First-principles data

1. Ba₃O₃S₄Ta₂ [#173]: BEEF-vdW near-Fermi-level density of states (DOS, window half-width ≈ 0.4 eV) 0.302 states/eV per atom
2. C6H9N3S2 [P21], -1.5% biaxial strain in the (001) plane: rVV10 energy difference ΔE with respect to the unstrained lattice 0.221 meV/atom, average in-plane stress (tensile positive) -0.249 GPa
3. Br₃Co [#12]: DFT-LDA arithmetic mean of the Voigt and Reuss shear moduli 16.79 GPa, E_VRH 42.91 GPa, Voigt-Reuss-Hill Poisson ratio ν_VRH 0.278
4. α-SnS [Pnma], -0.8% biaxial strain in the (001) plane: DFT (r2SCAN) unit-cell parameter a 11.29 Å, cell parameter along the b axis 3.927 Å, unit cell dimension c 4.596 Å, mass per unit volume 4.913 g cm⁻³, average nearest-neighbor distance ⟨dNN⟩ 2.635 Å, minimum first-shell coordination distance d_min of Sn 2.635 Å; vs experiment: SnS (Pnma): a = 11.2, b = 3.987, c = 4.334 Å (diffraction, on the paper's own axes); unstrained SnS (Pnma): density 5.08 g/cm³ (288 to 298 K)
5. AlGd₃ [#99]: DFT (PBEsol) (remark: not the ground state) mass per unit volume 7.907 g cm⁻³, average nearest-neighbor distance ⟨dNN⟩ 3.317 Å, unit-cell parameter a 4.717 Å, unit cell dimension c 4.708 Å, avg. 1NN shell distance (Gd site) 3.312 Å
6. CBrN [Pmmn], on the lattice of CClN: HISS calculated band gap 6.56 eV
7. Cd₃V [#221], -1.5% strain along the [110] axis, no transverse cell relaxation: DFT (r2SCAN) (remark: not the ground state) magnetic moment 0.75 μB per atom
8. Cd₃Zr [#221]: MACE-MPA-0 (machine-learned potential) bulk elastic modulus 70 GPa
9. CdN₂Zr [#156]: PET-MAD-S 1.6 (machine-learned potential) (remark: without LO-TO splitting) maximum zone-center phonon frequency (no LO-TO splitting) 634 cm^-1
10. ordered CdSi₀.₂₅Ge₀.₇₅N₂ [#81]: PET-OMAD-S (machine-learned potential) (remark: without LO-TO splitting) maximum zone-center phonon frequency (no LO-TO splitting) 838 cm^-1
11. CH₄N₂Se [#113], +3% equibiaxial strain in (001): r²SCAN+D3(BJ) (remark: doubtful) hole effective mass (harmonic mean over directions) 2.360 m0
12. CaHfN₂ [#129]: r²SCANh calculated Eg (direct) 2.902 eV, median energy of optical excitations 7.073 eV
13. ordered Ga₀.₈Al₀.₂P₀.₆As₀.₄ [#44]: PET-OMAD-S (machine-learned potential) arithmetic mean of the Voigt and Reuss shear moduli 41.51 GPa, E_VRH 104.7 GPa, Voigt-Reuss-Hill Poisson ratio ν_VRH 0.261, Vickers hardness HV from an empirical formula 6.268 GPa, longitudinal wave velocity of the polycrystalline aggregate 5.460 km s⁻¹, polycrystalline transverse sound velocity 3.106 km s⁻¹
14. NiAu3In [I4mm], -1% biaxial strain in the (100) plane: DFT (r2SCAN) unit cell dimension c 17.08 Å, mass per unit volume 15.01 g cm⁻³, average nearest-neighbor distance ⟨dNN⟩ 2.754 Å, minimum first-shell coordination distance d_min of Au 2.642 Å, longest Au–X distance (X = first-shell neighbor) 3.268 Å, lattice strain perpendicular to the (100) planes 2.101 %
15. HfSe₂SnTe₂ [#156], in the unit cell of HfTiSe₂Te₂: rev-vdW-DF2 near-Fermi-level density of states (DOS, window half-width ≈ 0.4 eV) 0.396 states/eV per atom
16. Ag₉Pt [#47]: DFT-LDA (remark: doubtful: the k-mesh, or the interpolation on it, may be too coarse) near-Fermi-level density of states (DOS, window half-width ≈ 0.2 eV) 0.320 states/eV per atom
17. MgSn3PbSe5 [Cm], +0.5% uniaxial strain along [001]: hybrid DFT (HSE06) unit-cell parameter a 13.98 Å, cell parameter along the b axis 4.199 Å, unit cell dimension c 10.47 Å, mass per unit volume 6.117 g cm⁻³, average nearest-neighbor distance ⟨dNN⟩ 2.832 Å, minimum first-shell coordination distance d_min of Mg 2.742 Å
18. ZnAs2Te [R3m]: rev-vdW-DF2 volume per atom 25.4 A^3/atom
19. PbTe₆Zn₅ [#156]: DFT (PBEsol) electron effective mass 0.60 m0
20. Fe₄Ga₅Ni [#123]: rev-vdW-DF2 magnetic moment 0.19 μB per atom
21. AlNbPt₂ [#225]: MS1 E_f -0.72 eV/atom
22. Nb4Au [Fmmm], +2.4% uniaxial strain along [001]: PET-OMAD-S (machine-learned potential) volume per atom 17.4 A^3/atom
23. tetragonal O₃W [#130], +3.6% [100] uniaxial strain: hybrid DFT (HSE06) calculated band gap 1.60 eV; vs experiment: O3W (P21/c): band gap 2.8 eV (n-type)
24. C₈H₈N₂Se₂ [#15], at a pressure of 3 GPa: HSE06+D3 mass per unit volume 2.436 g cm⁻³, average nearest-neighbor distance ⟨dNN⟩ 1.181 Å, avg. 1NN shell distance (Se site) 1.850 Å
25. Cu₃Pd₄Sn₂ [#12], +1% equibiaxial strain in (100): DFT (PBEsol) volume per atom 14.9 A^3/atom
26. Ag₄PtSr [#187]: PBEsol+SOC calculated band gap 0.00 eV
27. AuCd₂In₂Rh [#123]: OFR2 near-Fermi-level density of states (DOS, window half-width ≈ 0.4 eV) 0.466 states/eV per atom
28. AgAu₆Ti [#12]: SevenNet-l3i5 (machine-learned potential) softest optical mode frequency at q = 0 (negative if unstable) 42.34 cm^-1
29. IrLiS₂ [#164]: HISS elastic Debye temperature θD 348.0 K
30. β-CCuNS [#160], -3% biaxial (10-10) strain at constant perpendicular cell length: hybrid DFT (HSE06) average nearest-neighbor distance ⟨dNN⟩ 1.464 Å, minimum first-shell coordination distance d_min of C 1.157 Å, longest C–X distance (X = first-shell neighbor) 1.157 Å
31. Ag₂AuIn₄ [#12]: DFT (PBEsol) volume per atom 21.8 A^3/atom
32. CsGeSbI6 [P-31m]: DFT (PBEsol) volume per atom 44.7 A^3/atom